Compound & Space group & Case & Functional & Remark & Result & lab value \\
\hline
MoCoGa & F-43m & - & HSE06 & - & calculated widest gap near the Fermi level 0.317 eV; calculated gap between filled and empty levels 0.317 eV & - \\
La2W3O12 & C2/c & Fe substituting for W (4-fold site), 1 in 6 & HSE06 & - & calculated widest gap near the Fermi level 3.352 eV; calculated gap between filled and empty levels 3.352 eV; net spin moment of the cell 2 μB; largest spin moment on one atom 1.450 μB & - \\
α-O5V2 & - & Zr on the vanadium site (Zr_V), substituted fraction x = 1/8 & DD-RSH-CAM & - & calculated widest gap near the Fermi level 4.258 eV; calculated gap between filled and empty levels 4.258 eV; net spin moment of the cell 1 μB; largest spin moment on one atom 0.784 μB & undoped O5V2 (Pmmn): band gap 2.3 eV \\
Bi2GeSnTe5 & R3m & In on the Sn site (In_Sn), substituted fraction x = 1/4 & HSE06 & - & calculated widest gap near the Fermi level 0.322 eV; calculated gap between filled and empty levels 0.000 eV & - \\
N4SiSnZn2 & Pmn21 & Ge on the Si site (Ge_Si), substituted fraction x = 1/4 & DSH & - & calculated widest gap near the Fermi level 2.893 eV; calculated gap between filled and empty levels 2.893 eV & - \\
In6GaN7 & R-3 & neutral H interstitial, 28-atom cell & TASK & - & calculated widest gap near the Fermi level 0.927 eV; calculated gap between filled and empty levels 0.000 eV & - \\
Al2As3In4P3 & Pmm2 & neutral As-site vacancy (V_As) (site 1 of 3), 24 atoms/cell & PBEsol & - & calculated widest gap near the Fermi level 0.242 eV; calculated gap between filled and empty levels 0.000 eV & - \\
BaHgS4Sn & Ama2 & - & WC & - & calculated widest gap near the Fermi level 1.805 eV; calculated gap between filled and empty levels 1.805 eV & band gap 2.77 eV (powder) \\
BiBrMnS2 & C2/m & - & HSE06 & not the ground state & calculated widest gap near the Fermi level 2.150 eV; calculated gap between filled and empty levels 2.150 eV; largest spin moment on one atom 4.606 μB & - \\
Be2Hg2STe3 & Pmm2 & vanadium on the Be site (next to 4 Te), substituted fraction x = 1/8 & HSE12 & - & calculated widest gap near the Fermi level 1.221 eV; calculated gap between filled and empty levels 1.221 eV; net spin moment of the cell 3 μB; largest spin moment on one atom 2.676 μB & - \\
CaCr2Se4 & P2/m & - & HSE06 & - & calculated widest gap near the Fermi level 1.005 eV; calculated gap between filled and empty levels 1.005 eV; largest spin moment on one atom 3.185 μB & - \\
La2PoS2 & P-3m1 & Sb on the Po site (Sb_Po), substituted fraction x = 1/6 & r2SCAN0 & doubtful: a hybrid seldom loses a moment, so this one has probably kept a false state from its start & calculated widest gap near the Fermi level 2.085 eV; calculated gap between filled and empty levels 0.000 eV; net spin moment of the cell 0.000 μB; largest spin moment on one atom 0.000 μB & - \\
C40 CrSi2 & P6222 & Ru on the Si site (Ru_Si), substituted fraction x = 1/18 & HSE06 & - & calculated widest gap near the Fermi level 0.328 eV; calculated gap between filled and empty levels 0.000 eV & undoped CrSi2 (C40 hexagonal, P6222): band gap 0.35 eV (indirect) \\
CsF4MgTl & I4mm & neutral F-site vacancy (V_F) (2-fold site), 35 atoms/cell & DD-RSH-CAM & - & calculated widest gap near the Fermi level 4.556 eV; calculated gap between filled and empty levels 1.755 eV; net spin moment of the cell 1 μB; largest spin moment on one atom 0.050 μB & - \\
Bi2HfO6Sr & R3 & neutral native O interstitial (O_i), 30 atoms/cell & HSE06 & - & calculated widest gap near the Fermi level 4.034 eV; calculated gap between filled and empty levels 4.034 eV & - \\
MoO3 & P1 & neutral O-site vacancy (V_O) (site 9 of 12), 32 atoms/cell & DD-RSH-CAM & - & calculated widest gap near the Fermi level 2.338 eV; calculated gap between filled and empty levels 0.741 eV & undoped MoO3 (orthorhombic alpha-MoO3, Pnma): band gap 3.2 eV \\
ordered MoS1.5Te0.5 & - & sheet & r2SCAN+rVV10 & - & calculated widest gap near the Fermi level 1.409 eV; calculated gap between filled and empty levels 1.409 eV & - \\
Ge3O8Ti & Pmmm & - & LDA & - & calculated widest gap near the Fermi level 1.108 eV; calculated gap between filled and empty levels 1.108 eV & - \\
Cd2HgSe4Zn & P-4m2 & neutral Cd-site vacancy (V_Cd), 32 atoms/cell & optB88-vdW & - & calculated widest gap near the Fermi level 0.259 eV; calculated gap between filled and empty levels 0.000 eV & - \\
Mg3Cd3Se4Te2 & P1 & neutral Te vacancy (next to 2 Cd and 2 Mg), 24-atom cell & PBEsol & - & calculated widest gap near the Fermi level 1.051 eV; calculated gap between filled and empty levels 1.051 eV & - \\
AlAs8BGa6 & Pm & neutral interstitial H (H_i), 32 atoms/cell & HSE06 & doubtful: a missing or small moment may come from starting with too little spin, or none & calculated widest gap near the Fermi level 0.320 eV; calculated gap between filled and empty levels 0.000 eV; net spin moment of the cell 0.000 μB; largest spin moment on one atom 0.000 μB & - \\
HfMgN2 & I41/amd & - & HSE06 & - & calculated widest gap near the Fermi level 1.804 eV; calculated gap between filled and empty levels 1.804 eV & - \\
Cs2O3Sn2 & R-3m & neutral O-site vacancy (V_O), 28 atoms/cell & r2SCAN+rVV10 & - & calculated widest gap near the Fermi level 0.433 eV; calculated gap between filled and empty levels 0.433 eV & - \\
H6IrKPb & P3m1 & - & B1WC & - & calculated widest gap near the Fermi level 2.856 eV; calculated gap between filled and empty levels 2.856 eV & - \\